orthorhombic K2 Se2 Te1 in Immm, orthorhombic by r2SCAN+rVV10 => volume 30.4 Å³ per atom
monoclinic P2 S6 Sn1 in C2, monoclinic by r2SCAN+rVV10 => volume 22.8 Å³ per atom
tetragonal Cu11 K4 Se13 in I-42m, tetragonal by r2SCAN+rVV10 => volume 22.4 Å³ per atom
rhombohedral Al1 Au1 S2 in R-3m, rhombohedral by vdW-DF-cx => volume 19.2 Å³ per atom
tetragonal B2 Ba1 S4 in I422, tetragonal by r2SCAN+rVV10 => volume 21.2 Å³ per atom [experiment: B2 Ba1 S4 (Cc): volume = 20.99 Å³/atom (diffraction)]
monoclinic LiH2PO4 (lithium dihydrogen phosphate) in Cc, monoclinic by DFT (r2SCAN) => volume 9.7 Å³ per atom [experiment: LiH2PO4 (Pna21): volume = 10.29 Å³/atom (diffraction)]
chalcopyrite MgSiSb2 by DFT (r2SCAN) => volume 30.2 Å³ per atom
TlGeBrF2 in P21/m by r2SCAN+rVV10 => volume 23.4 Å³ per atom
monoclinic HfSe3 (hafnium triselenide) in P21/m, monoclinic by r2SCAN+rVV10 => volume 23.6 Å³ per atom
CaAlSiH in P3m1 by hybrid DFT (HSE06) => volume 17.4 Å³ per atom
Tl2Se3Cl2 in P2 by r2SCAN+rVV10 => volume 28.2 Å³ per atom
tetragonal Ac1 Na1 Po2 in I41/amd, tetragonal by hybrid DFT (HSE06) => volume 39.6 Å³ per atom
monoclinic Fe1 Mo2 S4 in C2/c, monoclinic by DFT (r2SCAN) => volume 16.5 Å³ per atom [experiment: Fe1 Mo2 S4 (Cc): volume = 16.30 Å³/atom (diffraction)]
Dion–Jacobson rubidium calcium tantalate by hybrid DFT (HSE06) => volume 14.4 Å³ per atom [experiment: volume = 13.99 Å³/atom (diffraction)]
monoclinic B7 F6 Y6 in C2/m, monoclinic by r2SCAN+rVV10 => volume 12.8 Å³ per atom
BeCN2 in Pc by DFT (r2SCAN) => volume 9.3 Å³ per atom
cubic BaB6 (barium hexaboride) in Pm-3m, cubic by DFT (r2SCAN) => volume 11.1 Å³ per atom [experiment: volume = 11.11 Å³/atom (diffraction)]
triclinic F8 Li1 N2 Na1 W2 in P1, triclinic by DFT (r2SCAN) => volume 14.2 Å³ per atom
hexagonal In5 La3 Rh1 in P-62m, hexagonal by DFT (PBEsol) => volume 25.8 Å³ per atom
orthorhombic B2 Cr1 Hf1 in Amm2, orthorhombic by DFT (r2SCAN) => volume 10.5 Å³ per atom
orthorhombic As1 Ca1 Ge1 in Cmcm, orthorhombic by DFT (r2SCAN) => volume 25.6 Å³ per atom
BaAg2MgV2O8 in P-3 by DFT (r2SCAN) => volume 13.5 Å³ per atom
orthorhombic Be1 H1 I1 in Pna21, orthorhombic by DFT (r2SCAN) => volume 20.2 Å³ per atom
monoclinic Ca2 N3 Sb1 in C2/m, monoclinic by DFT (r2SCAN) => volume 13.4 Å³ per atom
orthorhombic Cu1 Ge1 Li1 Rh1 in Pnma, orthorhombic by DFT (r2SCAN) => volume 12.6 Å³ per atom
monoclinic HBO2 (metaboric acid) in Cc, monoclinic by DFT (r2SCAN) => volume 7.0 Å³ per atom [experiment: HBO2 (P21/c): volume = 8.88 Å³/atom (diffraction)]
tetragonal Os2 P2 Sr1 in I4/mmm, tetragonal by DFT (r2SCAN) => volume 18.7 Å³ per atom
rhombohedral Hf1 N2 Ti1 in R-3m, rhombohedral by DFT (r2SCAN) => volume 10.6 Å³ per atom
Pt2In3Al in Pn-3m by DFT (r2SCAN) => volume 20.8 Å³ per atom
BiIO4 in C2221 by r2SCAN+rVV10 => volume 15.2 Å³ per atom [experiment: BiIO4 (Pca21): volume = 14.96 Å³/atom (296 K, diffraction)]
tetragonal H2 O1 Rb1 Sc1 in P4/mmm, tetragonal by DFT (r2SCAN) => volume 14.5 Å³ per atom
tetragonal Ge1 Li1 in I41/a, tetragonal by DFT (r2SCAN) => volume 17.1 Å³ per atom [experiment: volume = 17.23 Å³/atom (293 K, diffraction)]